Formula	Space group	System	measured	Method	V/N [Å3/atom]
ramsdellite titania	Pnma	P = 10 GPa	TiO2 (Pnma) at ambient pressure: volume 11.43 Å³/atom (diffraction)	HSE06	10
triclinic Sn2S3Se	P-1	-	-	r2SCAN+D3(BJ)-ATM	24